Simulation summary

GGA-PBEsol predicts that MgCdAs₄ (F222, orthorhombic) has a compression modulus of 43 GPa.

DSH predicts that MgCd₂Te₃ (Cmc2₁, orthorhombic) (-2.25% uniaxial deformation along [001], cell otherwise fixed) has a computed band gap of 2.67 eV.

r2SCAN+SOC predicts that Ba₂AgAuP₂ (P6̄m2, hexagonal) (remark: doubtful: it includes the strain energy of another functional's geometry) has a formation energy per atom of -0.97 eV atom⁻¹.

GGA-PBEsol predicts that CdAg₂ZrS₄ (I4̄, tetragonal) has a formation energy per atom of -0.69 eV atom⁻¹.

GGA-PBEsol predicts that Li₂CaI₄ (C2/m, monoclinic) has a V/N of 35.2 Å³/atom.

optB88-vdW predicts that Rb₂TeBr₄I₂ (C2/m, monoclinic) has a V/N of 38.5 Å³/atom.

r²SCAN gives Zr3Ga5 (Pmmm) a formation energy per atom of -0.59 eV atom⁻¹.

GGA-PBEsol predicts that La2C (P4/mmm) has an elastic modulus C13 of 37.70 GPa, an elastic modulus C33 of 121.5 GPa, an elastic modulus C44 of 25.73 GPa, a polarization-averaged intraband plasma energy of 3.895 eV, an ωp (basal plane) of 3.824 eV and an ωp ∥ c of 4.034 eV.

r2SCAN+D3(BJ)-ATM predicts that KNa₂ZnH₅ (Immm, orthorhombic) (-1.5% (001) biaxial strain, out-of-plane dimension fixed) has an ε(0) of 11.9.

r2SCAN+D3(BJ) gives NaHClBr (Cm, monoclinic) (+1.5% (100) biaxial strain, out-of-plane dimension fixed) an ε(0) of 7.0.

evGW0@r2SCAN predicts that Ca₄Cd₂SbAsBi₂ (Cm, monoclinic) has a computed direct gap Eg,dir of 0.925 eV.

HSEsol predicts that B2 MoAl has a computed band gap of 0.00 eV.

SevenNet-l3i5 (machine-learned potential) gives SnGe₄SSe₄ (R3m, rhombohedral) a Hill shear modulus of 14.66 GPa, a VRH Young's modulus of 38.28 GPa, an elastic modulus C11 of 74.33 GPa, an elastic modulus C12 of 28.49 GPa, an elastic modulus C13 of 26.52 GPa and an elastic modulus C33 of 28.01 GPa.

GGA-PBEsol predicts that MgHgZn₂S₄ (R3m, rhombohedral) (-2.4% biaxial strain parallel to (0001)) has a V/N of 20.8 Å³/atom.

MACE-MPA-0 (machine-learned potential) predicts that Sr₂Li₂CoO₂S₂ (I4/mmm, tetragonal) (uniaxial strain ∥ [001]: +1.5%) (remark: doubtful: it relaxed to a cell whose proportions differ from the given one's by over 8%; without LO-TO splitting) has a highest-frequency Γ mode without LO–TO splitting of 484 cm-1.

vdW-DF3-opt2 predicts that TiV2C2 (Immm) (remark: without LO-TO splitting) has a highest-frequency Γ mode without LO–TO splitting of 696 cm-1.

HSE gives La3AuS6 (P-1) a computed band gap of 1.69 eV.

GGA-PBEsol gives La2GeCN4F2 (C2/m) a hole effective mass (harmonic mean over directions) of 0.805 m_e, a Hill shear modulus of 34.19 GPa, a VRH Young's modulus of 85.97 GPa, a highest Γ-point phonon frequency of the simulation cell of 1999 cm-1, an isotropic Poisson ratio (VRH) of 0.257 and a vL (polycrystal) of 4.447 km s⁻¹.

DSH predicts that Rb2Na2MgZn3As4 (Fmm2) has a computed band gap of 1.14 eV.

PET-MAD-S 1.6 (machine-learned potential) gives BaAg₂AuZn (I4mm, tetragonal) a V/N of 23.5 Å³/atom.

r²SCAN predicts that stannite Cu₂CdGeTe₄ (uniaxial strain ∥ [001]: +1.6%) has an average lateral strain of -0.574 %.

LDA predicts that Sn₃S₂Se₄ (P3̄m1, trigonal) (+1.5% biaxial strain parallel to (0001)) (remark: doubtful: it relaxed to a cell whose proportions differ from the given one's by over 8%) has a V/N of 23.8 Å³/atom.

MACE-MPA-0 (machine-learned potential) gives Bi2O2S (Pnnm) a V/N of 18.4 Å³/atom.

OFR2 predicts that PtTe (R3̄m, rhombohedral) (+1.6% biaxial strain parallel to (0001)) has an average DOS within approximately ±0.2 eV of the Fermi level of 0.480 states/eV per atom and an average Fermi velocity of 7.715 10⁵ m/s.

evGW0@r2SCAN predicts that ZnGeN2 (I-42d) has a computed band gap of 3.17 eV. Experimentally, ZnGeN2 (Pna21) has a band gap of 3.2 eV (powder, diffuse reflectance at room temperature).

SCAN predicts that YZrF₆ (Fm3̄m, cubic) has an average DOS within approximately ±0.2 eV of the Fermi level of 0.995 states/eV per atom.

GGA-PBEsol gives Ni3In2Ge (P6/mmm) (-2.4% biaxial strain in the (11-20) plane) (remark: without LO-TO splitting) a highest-frequency Γ mode without LO–TO splitting of 319 cm-1.

MS-B86bl predicts that InSbO3 (R3m) (at 6 GPa) has a V/N of 15.2 Å³/atom.

r2SCAN+SOC gives Nb₂Ga (P6̄2m, hexagonal) a V/N of 17.3 Å³/atom.

RPA@r2SCAN gives NaCuS (P6̄m2, hexagonal) a formation energy per atom of -0.87 eV atom⁻¹.

PET-MAD-S 1.6 (machine-learned potential) predicts that Li₃TaS₄ (P4̄3m, cubic) has a lowest zone-center optical phonon frequency (negative if imaginary) of 73.75 cm-1.

N12 predicts that SrMg₂H₆ (P4/mmm, tetragonal) has an electron band mass of 0.48 m_e.